{"compound": "AsNbPTa", "space_group": "Pmm2", "system": "biaxially strained by -2% in the (001) plane", "method": "DFT (PBEsol)", "volume per atom [A^3/atom]": 16.0}
{"compound": "CaO3Pd", "space_group": "P6_322", "method": "r2SCAN+D3(BJ)", "volume per atom [A^3/atom]": 13.4}
{"compound": "C3V2W", "space_group": "Cm", "method": "HSE12", "volume per atom [A^3/atom]": 9.5}
{"compound": "CaCl4Zn", "space_group": "I4_1/a", "method": "PET-MAD-S 1.6 (machine-learned potential)", "volume per atom [A^3/atom]": 23.4}
{"compound": "AlAs4Ga3InP", "space_group": "Cm", "method": "DFT (PBEsol)", "volume per atom [A^3/atom]": 23.2}
{"compound": "CaNPt", "space_group": "P4_2/mmc", "method": "r2SCAN+SOC", "volume per atom [A^3/atom]": 16.8}
{"compound": "Cd4Zn2Se3STe2", "space_group": "C2", "method": "HSE06 hybrid DFT", "volume per atom [A^3/atom]": 28.3}
{"compound": "CrCo2Zn", "space_group": "Fm-3m", "method": "PET-OMat-S (machine-learned potential)", "volume per atom [A^3/atom]": 11.4}
{"compound": "In2OSi", "space_group": "R-3m", "method": "DFT-LDA", "volume per atom [A^3/atom]": 18.5}
{"compound": "BiBr6CsLi2", "space_group": "R-3", "method": "PET-MAD-S 1.6 (machine-learned potential)", "volume per atom [A^3/atom]": 37.1}
{"compound": "orthorhombic LaO3Sc", "space_group": "Pnma", "system": "biaxially strained by -0.8% in the (001) plane", "method": "SCAN+rVV10", "volume per atom [A^3/atom]": 13.1, "measured": "unstrained LaO3Sc (Pnma): volume 13.31 Å³/atom (diffraction)"}
{"compound": "AsB2NbTa2", "space_group": "Amm2", "method": "r2SCAN+D3(BJ)", "volume per atom [A^3/atom]": 14.2}